Simulation summary

| Compound | Space group | System | Functional | Remark | Highest-frequency Γ mode without LO–TO splitting [cm^-1] | lab value |
|---|---|---|---|---|---|---|
| MgSnO2 | I4mm | +0.5% biaxial strain in the (100) plane | HSE06+D3 | without LO-TO splitting | 594 | - |
| MgN6 (magnesium nitride) | #70 | - | DFT-PBEsol | without LO-TO splitting | 2248 | - |
| zinc-blende InP | F-43m | -0.75% biaxial strain in the (110) plane | DFT-r2SCAN | without LO-TO splitting | 301 | unstrained InP (zinc blende (B3), F-43m): highest zone-centre phonon = 306.9 cm⁻¹ (confocal micro-Raman) |
| HgInPSe | #160 | - | DFT-r2SCAN | without LO-TO splitting | 303 | - |
| KIrS2 (potassium iridium sulfide) | #160 | +3% axial strain along [0001] at fixed cross-section | PBEsol+SOC | without LO-TO splitting | 335 | - |
| BeZnCd4Te6 (beryllium zinc cadmium telluride) | #8 | - | DFT-r2SCAN | without LO-TO splitting | 403 | - |
| Na3In2GaO6 | P-31m | +1% uniaxial strain along [0001] | DFT-r2SCAN | without LO-TO splitting | 527 | - |
| HgZn7S7Se | P3m1 | - | DFT-PBEsol | without LO-TO splitting | 336 | - |
| Ga4SnSb2Te | I-42m | at 8 GPa | DFT-PBEsol | without LO-TO splitting | 268 | - |
| LaCu2Ni3 | P6/mmm | - | DFT-HSE06 | without LO-TO splitting | 281 | - |
| Cd3Ga3Te2SeI3 | #157 | - | HSE06+D3 | without LO-TO splitting | 255 | - |
| Nb9Fe2Ru intermetallic | #12 | (001) biaxial strain, ε∥ = +2%, ε⊥ = 0 | DFT-r2SCAN | without LO-TO splitting | 251 | - |
| Sn3InO (tin indium oxide) | #221 | (001) biaxial strain, ε∥ = +2%, ε⊥ = 0 | DFT-PBEsol | without LO-TO splitting | 82 | - |
| ordered In0.5Ga0.125Al0.375P | #119 | - | DFT-PBEsol | without LO-TO splitting | 414 | - |
| ordered HgSe0.25Te0.75 | #25 | - | DFT-PBEsol | without LO-TO splitting | 157 | - |
| LaHfRh2 intermetallic | #123 | - | DFT-r2SCAN | without LO-TO splitting | 171 | - |
| Al3Pt intermetallic | #221 | - | DFT-HSE06 | without LO-TO splitting | 347 | - |
| Co7Al intermetallic | #225 | +1.5% axial strain along [001] at fixed cross-section | DFT-PBEsol | without LO-TO splitting | 378 | - |
| ordered K0.25Rb0.75SrBi | #107 | (001) in-plane biaxial strain of +3.6% | DFT-HSE06 | without LO-TO splitting | 138 | - |
| KNa2AsO4 | I-42m | - | PET-OMAD-S (machine-learned potential) | without LO-TO splitting | 769 | - |
| Ca3AgIn2 | P4/mmm | - | MACE-MPA-0 (machine-learned potential) | without LO-TO splitting | 154 | - |
| ordered AlP0.25As0.25Sb0.5 | #160 | +2.4% shear deformation between [1-100] and [11-20] | DFT-HSE06 | without LO-TO splitting | 428 | - |
| BaPtAu4 intermetallic | #65 | at a pressure of 2 GPa | DFT-r2SCAN | without LO-TO splitting | 180 | - |
| KAuSe2 (potassium gold selenide) | #127 | - | DFT-HSE06 | without LO-TO splitting | 234 | highest zone-centre phonon = 231 cm⁻¹ (far-infrared absorption) |
| AgGaS2 | P3m1 | - | DFT (LDA) | without LO-TO splitting | 380 | AgGaS2 (I-42d): highest zone-centre phonon = 368 cm⁻¹ (a transverse E mode) |
| ordered MgSe0.5Te0.5 | #122 | (100) in-plane biaxial strain of -0.75% | DFT-r2SCAN | without LO-TO splitting | 306 | - |
| MnP-type PdSi | - | (001) in-plane biaxial strain of -2% | DFT-PBEsol | without LO-TO splitting | 395 | - |
| In2Al2NAs3 | P-4m2 | - | PET-OMat-S (machine-learned potential) | without LO-TO splitting | 411 | - |
| TiAl3-type Pd3In | #139 | at a pressure of 7.5 GPa | DFT-PBEsol | without LO-TO splitting | 228 | - |
| CaY2AlO (calcium yttrium aluminum oxide) | #123 | - | SevenNet-0 (machine-learned potential) | without LO-TO splitting | 293 | - |
| Mg2H2O3 | #164 | - | rVV10 | without LO-TO splitting | 3736 | - |
| Ba2RuInO6 (barium ruthenium indium oxide) | #225 | (111) biaxial strain, ε∥ = +1.5%, ε⊥ = 0 | DFT-r2SCAN | not the ground state; without LO-TO splitting | 727 | - |